DFT results

| formula | space group | system | method | remark | result | measured |
|---|---|---|---|---|---|---|
| La3Ir7Pt2 | C2/m | Hf substituting for La (16-fold site), 1 in 9 | HSE12s | - | DOS within ~0.4 eV of E_F 0.552 states/eV per atom | - |
| AlF₂GaS₂ | Pm, #6 | - | HSE06+D3 | - | electron band mass 0.32 m₀ | - |
| Ti4AgAl5 | P4/mmm | (110) surface, 6.0 Å film | DFT (r2SCAN) | - | avg. NN distance r_NN 2.770 Å; z_max − z_min of the slab's atomic positions 4.304 Å; smallest interatomic separation 2.740 Å | - |
| CrKLiO₄ | I-4, #82 | tantalum at the chromium position, sublattice concentration 1/4 | HISS | doubtful: the cell's symmetry or starting geometry may have kept it from a lower structure | calculated largest energy gap near the Fermi level 4.197 eV; calculated E_gap (HOMO-LUMO) 0.000 eV; largest atomic spin magnetic moment 0.266 Bohr magnetons | - |
| TiVRuSn | F-43m | (110) surface, 8.9 Å film | hybrid DFT (HSE06) | - | work function φ 4.31 eV | - |
| Ag₃Br₄Li | I-42m, #121 | lead at the lithium position, sublattice concentration 1/4 | vdW-DF3-opt1 | - | calculated largest energy gap near the Fermi level 1.624 eV; calculated E_gap (HOMO-LUMO) 0.000 eV | - |
| PdSSe | P3m1, #156 | two-dimensional crystal, 1L | HSE06+D3(BJ) | - | calculated E_g^dir 1.805 eV | bulk PdSSe (alloy, Pbca): band gap 0.65 eV |
| S₂SnSr | P2₁/m, #11 | - | SCAN+rVV10 | - | calculated E_g^dir 0.581 eV | - |
| LaTiMnB2 | F222 | - | DFT-PBEsol | - | crystallographic density D_x 5.936 g cm⁻³; avg. NN distance r_NN 2.357 Å; mean bond length at the Mn site for 4-fold coordination 2.193 Å; mean bond length at the Ti site for 4-fold coordination 2.193 Å | - |
| Rh₆TaTi₉ | Cm, #8 | large pair separation | hybrid DFT (HSE06) | - | DOS within ~0.4 eV of E_F 0.574 states/eV per atom | - |
| SrMg2Ir4Si4 | I-42m | neutral Mg vacancy, 33-atom cell | mBEEF | - | DOS within ~0.4 eV of E_F 0.389 states/eV per atom | - |
| Cu₆Zn | R-3, #148 | cadmium at the zinc position, sublattice concentration 1/4 | hybrid DFT (HSE06) | - | energy of substitution 0.52 eV | - |
| NbMoS3Se | Cm | Bi substituting for Se (next to 3 Mo), 1 in 6 | r²SCAN+rVV10 | doubtful | net spin magnetic moment per cell 2.384 Bohr magnetons | - |
| Ba2MgCu3As4 | P-4m2 | neutral C interstitial, 30-atom cell, from the pure elements | hybrid DFT (HSE06) | doubtful: it includes the strain energy of another functional's geometry | defect formation enthalpy ΔH_f 4.37 eV | - |
| La2WN4 | Fddd | (010) surface, 10.6 Å film | HISS | - | calculated energy band gap 2.56 eV | - |
| IrRu₃ (100) surface | Imm2, #44 | 8.1 Å thin film | DFT-PBEsol | - | γ_surf 3.89 J m-2 | - |
| GaGeIn₇P₇ | P1, #1 | large pair separation | r²SCAN+D3(BJ) | doubtful | net spin magnetic moment per cell 0.228 Bohr magnetons; largest atomic spin magnetic moment 0.065 Bohr magnetons | - |
| In3GaAl2As6 | Cm | neutral Al-on-As antisite (next to 1 Al and 3 In), 36-atom cell | DFT-PBEsol | doubtful | net spin magnetic moment per cell 0.332 Bohr magnetons; largest atomic spin magnetic moment 0.050 Bohr magnetons | - |
| Ge2As2Te5 | P-3m1 | - | HSEsol | - | calculated largest energy gap near the Fermi level 0.487 eV; calculated E_gap (HOMO-LUMO) 0.487 eV | - |
| In₄Mn₄Nb₃Ta₅ | I4mm, #107 | - | DFT (r2SCAN) | - | crystallographic density D_x 11.39 g cm⁻³; avg. NN distance r_NN 2.691 Å; a 5.902 Å; lattice constant c 15.59 Å; mean bond length at the Nb site for 4-fold coordination 2.619 Å; mean bond length at the Ta site for 4-fold coordination 2.602 Å | - |
| Ga₃MnNi₂ | P4/mmm, #123 | - | DFT (r2SCAN) | - | formation energy from the elements -0.32 eV atom⁻¹ | - |
| F₆PdTa | - | oxygen at the fluorine position (site 1 of 2) in a sheet, sublattice concentration 1/24 | DFT-PBEsol | - | energy of substitution 0.82 eV | - |
| BiCa₂O₆Sc (010) surface | P2₁/c, #14 | 11.5 Å thin film | hybrid DFT (HSE06) | - | ionization potential 7.00 eV | - |
| Bi₂MnTe₄ | P-1, #2 | neutral vacancy on the manganese sublattice (site 2 of 2), 28-atom simulation cell, with respect to the elemental phases | DFT (r2SCAN) | not the ground state | defect formation enthalpy ΔH_f 2.04 eV | - |
| TiGeN2O | Cc | (010) surface, 6.0 Å film | HISS | - | calculated E_g^dir 3.790 eV | - |
| As₂PdY₂ (11-20) surface | P6₃mc, #186 | 6.4 Å thin film | DFT (r2SCAN) | - | E_vac − E_CBM 3.80 eV | - |
| Cu₅Pd₇ (100) surface | C2/m, #12 | 7.2 Å thin film | hybrid DFT (HSE06) | doubtful: it includes the strain energy of another functional's geometry | γ_surf 1.50 J m-2 | - |
| BaNb₂O₈Sn (100) surface | C2/m, #12 | 9.0 Å thin film | HSE03 | - | calculated E_g^dir 2.774 eV | - |
| AlGaIn₂N₄ | P-42m, #111 | neutral vacancy on the gallium sublattice, 32-atom simulation cell, with respect to the elemental phases | hybrid DFT (HSE06) | - | defect formation enthalpy ΔH_f 7.61 eV | - |
| A15 PdV₃ | - | - | SevenNet-l3i5 (machine-learned potential) | - | volume per atom 14.0 Å3/atom | volume 14.07 Å³/atom (diffraction) |
| CuPd₂V | Fmmm, #69 | niobium at the vanadium position, sublattice concentration 1/8 | r²SCAN+rVV10 | doubtful: it includes the strain energy of another functional's geometry | energy of substitution -0.27 eV | - |
| Pt₂Si₂Zn (110) surface | C2/m, #12 | 8.2 Å thin film | PET-OMat-S (machine-learned potential) | - | γ_surf 1.18 J m-2 | - |